Simulation summary

## MgCdHg2S4 [Pmm2]
r²SCAN results
transverse speed of sound in a polycrystal: 1.734 km/s
elastic Debye temperature: 199.0 K

## Y-Cr-Rh compound YCrRh6 [P4/mmm, #123]
PBEsol results
energy of formation: -0.3 eV per atom

## Mg-Pr-Y compound Mg5PrY2 [I4/mmm, #139]
SevenNet-0 (machine-learned potential) results
elastic constant C44: 20.69 GPa
Poisson's ratio (Hill average): 0.329
longitudinal speed of sound in a polycrystal: 4.269 km/s
transverse speed of sound in a polycrystal: 2.155 km/s
elastic Debye temperature: 240.1 K

## Ba2SbSiAs [P21/m, #11]
r²SCAN results
density: 4.692 g/cm³
mean distance to the nearest neighbour: 2.741 Å
lattice constant a: 7.738 Å
lattice constant b: 4.604 Å
lattice constant c: 10.37 Å
β of the conventional cell: 106.8 °

## chalcopyrite CdSnP2 [I-42d], +1.8% shear strain between [110] and [001]
AK13 results
mean electron mass: 0.15 electron masses
experiment: unstrained CdSnP2 (I-42d): electron mass = 0.035 m_e (density-of-states)

## Hf-Ir-Pd-In compound Hf3IrPdIn3 [P-6, #174], biaxially strained by -2% in the (11-20) plane
PBEsol results
volume: 19 Å³ per atom

## PtHfS3Te [P3m1, #156], +3% [0001] uniaxial strain
r2SCAN+rVV10 results
theoretical band gap: 0.5 eV

## hafnium zirconium chromium carbide (HfZr2CrC4) [P-1, #2], chemically ordered, P-1
HSE03 results
density of states within about 0.4 eV of the Fermi level: 0.213 states/eV per atom
spin polarisation near the Fermi level: 52.12 %
largest spin moment on one atom: 2.453 μB

## NbN (niobium nitride) [I41md, #109]
PBEsol results
volume: 11 Å³ per atom
experiment: NbN (Fm-3m): volume = 10.50 Å³/atom (diffraction)

## BaAgAuSiTe3Se [P1]
SCAN results
theoretical band gap: 0.5 eV

## Mg-Sc-Ir compound MgSc2Ir [P4/mmm, #123]
LDA results
density of states within about 0.2 eV of the Fermi level: 0.624 states/eV per atom
mean Fermi velocity: 3.897 10⁵ m/s

## Pt-Ni-Au compound PtNi6Au [P4/mmm, #123]
PBEsol results
net moment: 0.5 μB per atom

## C20H12N4S4 [C2/c, #15]
TASK results
theoretical smallest direct gap: 1.528 eV

## Cd3STe2 [Imm2], -3% biaxial strain in the (001) plane
PBEsol results
volume: 30 Å³ per atom

## rubidium sodium zinc fluoride (Rb2NaZnF6) [Fm-3m, #225]
PET-MAD-S 1.6 (machine-learned potential) results
lowest optical phonon at the zone centre (negative if imaginary): 90.61 cm⁻¹

## tantalum palladium sulfide (Ta2PdS6) [C2/m, #12], biaxially strained by +1% in the (100) plane
r2SCAN+D3(BJ) results
volume: 20 Å³ per atom
experiment: unstrained Ta2PdS6 (C2/m): volume = 19.25 Å³/atom (diffraction)

## Mg2BaP2O8 [P-3, #147], biaxially strained by -2% in the (0001) plane
rSCAN results
remark: doubtful
hole mass (harmonic mean over directions): 8.493 m_e

## La-V compound LaV2 [P6/mmm, #191]
PBEsol results
remark: not the ground state; doubtful
density: 6.726 g/cm³
mean distance to the nearest neighbour: 2.698 Å
lattice constant a: 4.326 Å
lattice constant c: 3.669 Å
mean distance from the La site to its 2 nearest neighbours: 3.099 Å

## Sc3GaAl2N6 [Cm]
BLYP results
hole mass (harmonic mean over directions): 0.630 m_e

## MgNaSbI6 [P312, #149]
WC results
theoretical band gap: 2.3 eV

## Pd6FeAl2 [Fmmm]
r²SCAN results
energy of formation: -0.6 eV per atom

## CuOCl [Pna21]
HSE06+D3(BJ) results
theoretical band gap: 0.4 eV

## C14H12N2Se4 [P-1, #2], at 2 GPa
r2SCAN+D4 results
remark: doubtful
mean electron mass: 0.83 electron masses

## Hg4Ba2Si3GeO14 [Pm, #6]
r²SCAN results
theoretical smallest direct gap: 1.515 eV